Calculated properties

Al2NP in P3m1; AM05; volume: 14.9 Å³ per atom
PbTi2SnO6 in P4mm, -1.5% biaxial strain in the (110) plane; r2SCAN; volume: 13.1 Å³ per atom
Mg2TiSiO6 in R3; PBE; mean electron mass: 2.13 electron masses
Na2CuF4 in P2_1/c, (100) plane strained biaxially by +1.5%; PBE+D3; net moment: 0.14 μB per atom
Ba3ZrNb2O9 in P-3m1; PBE; density: 6.427 g/cm³; mean distance to the nearest neighbour: 2.234 Å; lattice constant a: 5.877 Å; lattice constant c: 7.195 Å; mean distance from the Nb site to its 6 nearest neighbours: 2.055 Å
hexagonal ZnSe, (10-10) plane strained biaxially by +1.2%; Stillinger-Weber (force field); volume: 23.1 Å³ per atom [measured: unstrained ZnSe (P63mc): volume 22.39 Å³/atom (diffraction)]
WMoSe4, sheet, -1.6% biaxial strain in its plane; r2SCAN; ionization potential: 5.36 eV
MgSn3 in P6_3/mmc; r2SCAN; theoretical band gap: 0.00 eV
MgZnSi2O6 in R3; HSE06@PBE; theoretical smallest direct gap: 7.104 eV
ErGa3 in Pm-3m, pressure: 15 GPa; PBEsol; lattice constant a: 3.965 Å; density: 10.03 g/cm³; mean distance to the nearest neighbour: 2.803 Å; shortest distance from Ga to its first shell of neighbours: 2.803 Å; longest distance from Ga to its first shell of neighbours: 2.803 Å; change in volume: -13.67 % [measured: ErGa3 (Pm-3m) at ambient pressure: a = 4.211 Å (diffraction)]
InTe in R3m; MACE-MPA-0+D3(BJ) (machine-learned potential); volume: 35.2 Å³ per atom [measured: InTe (Fm-3m): volume 29.22 Å³/atom (diffraction)]
Ag2PbGeSe4 in I-4, +2% uniaxial strain along [110], other dimensions held; PBE (remark: doubtful); mean electron mass: 0.46 electron masses
In5AlBi6 in P-4m2; LDA; volume: 28.4 Å³ per atom
rock-salt InAs in Fm-3m, +0.8% biaxial strain in the (111) plane; LDA; lowest optical phonon at the zone centre (negative if imaginary): 123.2 cm⁻¹
Ga5AlN6 in P31m; PBE; lowest optical phonon at the zone centre (negative if imaginary): 144.2 cm⁻¹; mean electronic relative permittivity: 5.700; long-wavelength refractive index (mean over directions): 2.388; birefringence (extraordinary less ordinary index): 0.038
BaZrIr6Si4 in P6/mmm; PBEsol; lattice constant a: 5.539 Å; lattice constant c: 7.357 Å; density: 12.69 g/cm³; mean distance to the nearest neighbour: 2.541 Å
RbVF5 in Pmc2_1; PBE+U; volume: 17.1 Å³ per atom
ZrIn3 in Pm-3m; r2SCAN+rVV10; volume: 22.2 Å³ per atom
ScAlN2 in P3m1; MACE-MPA-0 (machine-learned potential); bulk modulus: 162 GPa
WNbO4 in Cmmm, (001) plane strained biaxially by +3%; PBEsol; longest distance from O to its first shell of neighbours: 2.097 Å; strain normal to the (001) plane: -1.899 %
KLaHfTiO6 in F-43m; r2SCAN; volume: 12.8 Å³ per atom
AlB5P6 in Cm; r2SCAN (remark: doubtful: it includes the strain energy of another functional's geometry); energy of formation: -0.35 eV per atom
VMoS2Se2 in P-6m2, at 3 GPa; LDA; volume: 17.0 Å³ per atom
In3GaTeSe3 in P3m1; PBE+D3(BJ); energy of formation: -0.41 eV per atom